Calculated properties

Pb<sub>3</sub>Be<sub>2</sub>S<sub>5</sub> (lead beryllium sulfide) (C2/m, No. 12) was studied in r2SCAN meta-GGA (remark: doubtful), where its hole mass (harmonic mean over directions) equals 2.824 m_e.
Experimentally, SiO2 (P42/mnm) has an optical gap of 8.75 eV (single crystal, 290 K, optical absorption threshold). SiO<sub>2</sub> (I4<sub>1</sub>/amd, No. 141) (started as I41/amd) was studied in optB86b-vdW, where its calculated smallest direct gap equals 5.465 eV.
Pb<sub>5</sub>Ge<sub>3</sub>O<sub>8</sub> (I4mm, No. 107) was studied in GGA-PBEsol, where its volume equals 17 Å³/atom.
Within HSE06 hybrid DFT, Mg<sub>3</sub>Cd<sub>2</sub>HgTe<sub>6</sub> (magnesium cadmium mercury telluride) (Cm, No. 8) (+1.5% uniaxial strain along [100]) is found to have a calculated band gap of 1.8 eV.
Within r2SCAN meta-GGA, HfTa2Ge2 (P4/mbm) (-1% uniaxial strain along [110]) is found to have a mean transverse strain of 0.280 %.
CsLiTeBr<sub>4</sub>Cl<sub>2</sub> (C2, No. 5) (at 8 GPa) was studied in TASK (remark: doubtful), where its mean electron effective mass equals 2.04 m_e.
ScAl<sub>5</sub>As<sub>5</sub>Se (P1, No. 1) was studied in r2SCAN+SOC, where its density of states within about 0.4 eV of the Fermi level equals 0.160 states/eV per atom.
As measured, PbSnO3 (Fd-3m) has a band gap of 2.8 eV (powder, UV-vis diffuse reflectance). Within HSE06 hybrid DFT, PbSnO<sub>3</sub> (lead tin oxide) (P4/mbm, No. 127) is found to have a calculated smallest direct gap of 3.811 eV.
Within WC, Cr4Sn (I4/m) is found to have a density of states within about 0.2 eV of the Fermi level of 0.555 states/eV per atom.
Pb<sub>5</sub>STe<sub>2</sub>Se<sub>2</sub> (Imm2, No. 44) (+1.5% uniaxial strain along [010]) was studied in GGA-PBEsol, where its calculated band gap equals 0.3 eV.
CrPt<sub>6</sub>Sb (chromium platinum antimonide) (P4/mmm, No. 123) was studied in r2SCAN meta-GGA, where its density of states within about 0.2 eV of the Fermi level equals 0.951 states/eV per atom, its spin polarisation near the Fermi level equals 46.84 % and its largest spin moment on one atom equals 3.446 μB.
BaAu<sub>2</sub>Bi<sub>2</sub> intermetallic (P2<sub>1</sub>/m, No. 11) was studied in GGA-PBEsol, where its formation energy equals -0.5 eV/atom.
Within SevenNet-0 (machine-learned potential), CaInAlSe4 (I-4) (remark: doubtful: it relaxed to a cell whose proportions differ from the given one's by over 8%) is found to have a shear modulus (Hill average) of 6.79 GPa, a Young's modulus (Hill average) of 18.38 GPa, an elastic constant C11 of 37.43 GPa, an elastic constant C12 of 14.77 GPa, an elastic constant C13 of 19.25 GPa and an elastic constant C33 of 19.66 GPa.
TaAg5Zn4 (P4/mmm) was studied in GGA-PBEsol, where its volume equals 16 Å³/atom.
GeBr4 (C2/c) (at 8 GPa) was studied in r2SCAN meta-GGA, where its hole mass (harmonic mean over directions) equals 0.637 m_e.
Pt<sub>2</sub>Ta<sub>2</sub>SSe<sub>7</sub> (P3m1, No. 156) was studied in optB88-vdW, where its calculated band gap equals 0.0 eV.
Within HSE06+D3, AsNS2Cl6 (Immm) is found to have a volume of 26 Å³/atom.
Ru<sub>2</sub>CuAl intermetallic (P4/mmm, No. 123) was studied in PBEsol+SOC, where its density of states within about 0.2 eV of the Fermi level equals 0.850 states/eV per atom.
Within TASK, SrSbO3 (C2/m) (remark: doubtful) is found to have a hole mass (harmonic mean over directions) of 0.817 m_e.
In the lab, Mn0.5Cd0.5S (alloy) shows an optical gap of 2.24 eV (powder, direct-gap plot, (αhν)^2, diffuse reflectance Tauc plot). Within GGA-PBEsol, CdMnS<sub>2</sub> (cadmium manganese sulfide) (Cm, No. 8) is found to have a calculated band gap of 1.1 eV.
Within AM05, InBi intermetallic (P4/nmm, No. 129) (+2.4% biaxial strain in the (110) plane) (remark: doubtful: the k-mesh, or the interpolation on it, may be too coarse) is found to have a density of states within about 0.2 eV of the Fermi level of 0.262 states/eV per atom and a mean Fermi velocity of 5.505 10⁵ m/s.
Within SCAN+rVV10, Cs4ZnCdSb2H2 (Pm) (-1% uniaxial strain along [001]) is found to have a calculated band gap of 1.4 eV.
Hg3STe2 (P3m1) was studied in PET-OMAD-S (machine-learned potential), where its lowest optical phonon at the zone centre (negative if imaginary) equals 12.44 cm⁻¹.
LiNi<sub>5</sub> intermetallic (P-62m, No. 189) was studied in r2SCAN meta-GGA (remark: doubtful: it includes the strain energy of another functional's geometry), where its formation energy equals 0.1 eV/atom.
ordered Cd<sub>0.5</sub>Mg<sub>0.5</sub>S (I-42d, No. 122) (on the lattice of PbMgS2) was studied in HSE06 hybrid DFT, where its calculated smallest direct gap equals 2.488 eV and its hole mass (harmonic mean over directions) equals 0.603 m_e.
MnFe<sub>2</sub>PtPd<sub>2</sub> intermetallic (P4mm, No. 99) was studied in HSE06 hybrid DFT, where its density of states within about 0.4 eV of the Fermi level equals 0.377 states/eV per atom and its largest spin moment on one atom equals 4.308 μB.
Within HSE06 hybrid DFT, Ce<sub>4</sub>Pt<sub>3</sub>Au intermetallic (Pmm2, No. 25) (on the lattice of La4Pt3Au) is found to have a calculated band gap of 0.0 eV.
Within vdW-DF3-opt2, TiSn<sub>3</sub>S<sub>7</sub>Te (P3m1, No. 156) is found to have a formation energy of -0.7 eV/atom.
Within rev-vdW-DF2, Sb<sub>8</sub>Se<sub>9</sub> (R-3m, No. 166) (+1% biaxial strain in the (0001) plane) is found to have an energy relative to the unstrained cell of 1.339 meV/atom and a mean in-plane stress, positive in tension of 0.803 GPa.
BaCaIrZn<sub>6</sub> intermetallic (P3m1, No. 156) was studied in HISS, where its density of states within about 0.2 eV of the Fermi level equals 0.358 states/eV per atom.
C2H6S2 (P212121) was studied in HSE06+D3(BJ), where its calculated band gap equals 5.3 eV.
Within r2SCAN meta-GGA, ordered MgTe<sub>0.2</sub>Se<sub>0.8</sub> (Immm, No. 71) (+1% biaxial strain in the (100) plane) is found to have a hole mass (harmonic mean over directions) of 0.444 m_e, an energy relative to the unstrained cell of 1.779 meV/atom and a mean in-plane stress, positive in tension of 1.330 GPa.